Simulation summary

When LaSeO (I4/mmm) is calculated with HSE06, the calculated band gap is 2.16 eV.

When Ca2RuGaN (P4/mmm) is calculated with HSE06, the formation energy is -0.47 eV per atom.

In the lab, unstrained ZrO2 (P42/nmc) shows a volume of 11.16 Å³/atom (diffraction). We ran TM on tetragonal zirconia (ε_[100] = +1%, uniaxial) and found that its volume is 11.4 Å³ per atom.

When Cr2Ni3AuPd2 (Fmmm) is calculated with SevenNet-0 (machine-learned potential), the shear modulus (Hill average) is 62.46 GPa, the Young's modulus (Hill average) is 166.9 GPa, the highest zone-centre vibration of the computed cell is 240.7 cm⁻¹, the Poisson's ratio (Hill average) is 0.336, the longitudinal speed of sound in a polycrystal is 4.869 km/s and the transverse speed of sound in a polycrystal is 2.420 km/s.

When LuAuSSe (R-3m) is calculated with r2SCAN, the volume is 22.5 Å³ per atom.

We ran HSE06 on Zr4InN2S (P-6m2) (remark: doubtful: it includes the strain energy of another functional's geometry) and found that its formation energy is -1.48 eV per atom.

When Pd3Au (I4/mmm) (biaxially strained by -0.75% in the (100) plane) is calculated with PET-OMat-S (machine-learned potential) (remark: without LO-TO splitting), the highest zone-center phonon frequency is 195 cm⁻¹.

When In7As6Sb (R3m) is calculated with r2SCAN50+SOC, the calculated smallest direct gap is 1.532 eV.

We ran r2SCAN on EuSc2O4I (P4/mmm) and found that its formation energy is -3.19 eV per atom.

When CsCl-type potassium hydride ((001) in-plane biaxial strain of +2.4%, no out-of-plane cell relaxation) is calculated with PBEsol, the static dielectric constant is 12.6.

When La2Rh6BC (Fm-3m) (in the unit cell of Sm2Rh6BC) is calculated with HISS, the density of states within about 0.2 eV of the Fermi level is 0.250 states/eV per atom.

We ran PBEsol on RbTaF6 (rubidium hexafluorotantalate) (Fm-3m) and found that its Poisson's ratio (Hill average) is 0.342.

When MgGeN2 (magnesium germanium nitride) (I-42d) is calculated with PBEsol on HSE06 bands + SOC, the electron mobility at 300 K (mean over directions) is 775.1 cm²/(V s), the electron mobility at 300 K (in the basal plane) is 775.0 cm²/(V s), the electron mobility at 300 K (along c) is 775.4 cm²/(V s), the hole mobility at 300 K (mean over directions) is 56.49 cm²/(V s), the hole mobility at 300 K (in the basal plane) is 43.90 cm²/(V s) and the hole mobility at 300 K (along c) is 81.67 cm²/(V s).

We ran PBEsol on RhCu3 (P-6m2) and found that its volume is 12.1 Å³ per atom.

When Cs2Pb2I2Cl3Br (Amm2) (under +3.6% shear between [100] and [001]) is calculated with r2SCAN, the energy relative to the unstrained cell is 0.792 meV/atom and the shear stress is 0.179 GPa.

We ran PBEsol on ordered La2Se2.5S0.5 (P-1) (remark: without LO-TO splitting) and found that its highest zone-center phonon frequency is 229 cm⁻¹.

We ran HSEsol on La4SiGeS2 (I-4m2) and found that its volume is 27.2 Å³ per atom.

When CuLuSe2 (P3m1) is calculated with r2SCAN, the calculated smallest direct gap is 0.849 eV.

When Sc3In3AlN7 (R3m) is calculated with r2SCAN, the mean electron effective mass is 0.67 electron masses.

When AuAg (Fd-3m) is calculated with r2SCAN, the volume is 17.4 Å³ per atom.

When CuMn2InTe4 (I-42m) is calculated with MACE-MPA-0+D3(BJ) (machine-learned potential) (remark: without LO-TO splitting), the highest zone-center phonon frequency is 184 cm⁻¹.

We ran HSE06 on CuO (cupric oxide) (P4_2/mmc) (ε_[001] = +2.4%, uniaxial) and found that its density of states within about 0.2 eV of the Fermi level is 0.388 states/eV per atom and its mean Fermi velocity is 3.870 10⁵ m/s.

We ran r2SCAN on AgBiSTe (R3m) (in the unit cell of NaBiSTe) (remark: without LO-TO splitting) and found that its highest zone-center phonon frequency is 159 cm⁻¹.

When TaWGe (P4/nmm) is calculated with vdW-DF2, the density of states within about 0.2 eV of the Fermi level is 0.685 states/eV per atom.

When Rb2SF4Cl2 (I4/m) is calculated with PBEsol+D3(BJ) (remark: doubtful: it includes the strain energy of another functional's geometry), the formation energy is -1.88 eV per atom.

We ran evGW0@r2SCAN on GeSi2 (P-3m1) ((0001) in-plane biaxial strain of +3%, no out-of-plane cell relaxation) and found that its calculated band gap is 0.96 eV.

Measurements on unstrained CuAlSe2 (I-42d) find a volume of 21.54 Å³/atom (diffraction). We ran HSE06 on chalcopyrite copper aluminum diselenide (ε_[110] = +2.25%, uniaxial) and found that its volume is 22.1 Å³ per atom.

When Ga6AlN7 (R3m) is calculated with r2SCAN (remark: without LO-TO splitting), the highest zone-center phonon frequency is 805 cm⁻¹.

When Sc3CuGaAl2Ge2 (Amm2) is calculated with r2SCAN, the density is 5.029 g/cm³, the mean distance to the nearest neighbour is 2.605 Å, the lattice constant a is 3.935 Å, the lattice constant b is 11.56 Å, the lattice constant c is 6.783 Å and the mean distance from the Cu site to its 9 nearest neighbours is 2.591 Å.

We ran OFR2 on ordered Sr0.5Ca1.5Zn (P4mm) and found that its density of states within about 0.2 eV of the Fermi level is 0.806 states/eV per atom.

We ran SevenNet-l3i5 (machine-learned potential) on VFeCoSi (F-43m) and found that its formation energy is -0.49 eV per atom.

In experiments on unstrained PdSi (Pnma), the volume is 14.65 Å³/atom (diffraction). We ran HSE06 on MnP-type PdSi (Pnma) (-1% biaxial strain in the (001) plane) and found that its volume is 14.5 Å³ per atom.